Mn8SiV7 (R3m) / r2SCAN meta-GGA / largest atomic moment: 3.54 μB / magnetisation: 0.01 T / size of the spin polarisation at Fermi level: 24 %
CaCu3GeO12Tc3 (R-3) / r2SCAN+U / largest atomic moment: 1.50 μB / magnetisation: 0.00 T / lead of parallel spins over the best other order: -158.3 meV per magnetic atom
copper(I) ferrite (CuFeO2) (Pna2_1) / r2SCAN+U / largest atomic moment: 3.68 μB / magnetisation: 0.00 T / lead of parallel spins over the best other order: -228.9 meV per magnetic atom; vs lab value: CuFeO2 (delafosite, R-3m): ordered moment = 4.4 μB (for Fe); CuFeO2 (delafossite, rhombohedral, R-3m): saturation moment per atom = 1.25 μB (powder, in a saturating field, 8 K, pulsed-field magnetization)
Sr3VO6 (Cmc21) / r2SCAN meta-GGA / largest atomic moment: 0.46 μB / magnetisation: 0.00 T / lead of parallel spins over the best other order: -7 meV per magnetic atom
NdCrAsO (P4/nmm) / r2SCAN meta-GGA (remark: 4f moments left out) / largest atomic moment: 3.04 μB / magnetisation: 0.00 T / size of the spin polarisation at Fermi level: 0.00 % / lead of parallel spins over the best other order: -153 meV per magnetic atom
Al6Cu5NiSe12 (Pmm2) / r2SCAN meta-GGA (remark: the magnetic order is undecided) / largest atomic moment: 0.90 μB / magnetisation: 0.02 T / size of the spin polarisation at Fermi level: 100 % / lead of parallel spins over the best other order: 2 meV per magnetic atom
Fe2O5SiSr (P-1) / r2SCAN+U / largest atomic moment: 3.41 μB / magnetisation: 0.00 T / lead of parallel spins over the best other order: -32 meV per magnetic atom
Cu2GaMn6 (I4/mmm) / r2SCAN meta-GGA / largest atomic moment: 3.74 μB / magnetisation: 0.00 T / size of the spin polarisation at Fermi level: 0.00 % / lead of parallel spins over the best other order: -236 meV per magnetic atom
CrF4Sr (I4/mcm) / r2SCAN+U (remark: the magnetic order is undecided) / largest atomic moment: 3.07 μB / magnetisation: 0.53 T / lead of parallel spins over the best other order: 0.0 meV per magnetic atom
RhS4V (P2_1/m) / r2SCAN+rVV10 / largest atomic moment: 1.17 μB / magnetisation: 0.00 T / size of the spin polarisation at Fermi level: 0.00 % / lead of parallel spins over the best other order: -4 meV per magnetic atom
CrMg2O4 (Fd-3m) / r2SCAN meta-GGA / largest atomic moment: 1.53 μB / magnetisation: 0.00 T / lead of parallel spins over the best other order: -1 meV per magnetic atom
CaCoCrVSe6 (P1) / r2SCAN meta-GGA (remark: the magnetic order is undecided) / largest atomic moment: 3.02 μB / magnetisation: 0.23 T / size of the spin polarisation at Fermi level: 50 % / lead of parallel spins over the best other order: 0.0 meV per magnetic atom
CaCu2O3 (C2/c) / r2SCAN meta-GGA / largest atomic moment: 0.59 μB / magnetisation: 0.00 T / lead of parallel spins over the best other order: -63.2 meV per magnetic atom; vs lab value: CaCu2O3 (orthorhombic pseudo-ladder, Pmmn): ordered moment = 0.2 μB (single crystal, for Cu, neutron diffraction)
ordered CuTe0.2S0.8 (P-3m1) / HSE06+D3 / largest atomic moment: 0.07 μB / magnetisation: 0.01 T
CuTi2MoO6 (P21/c) / r2SCAN+U (remark: the magnetic order is undecided) / largest atomic moment: 1.26 μB / magnetisation: 0.00 T / size of the spin polarisation at Fermi level: 0.00 % / lead of parallel spins over the best other order: -3 meV per magnetic atom
IrNiO3 (P-1) / r2SCAN+U / largest atomic moment: 1.63 μB / magnetisation: 0.00 T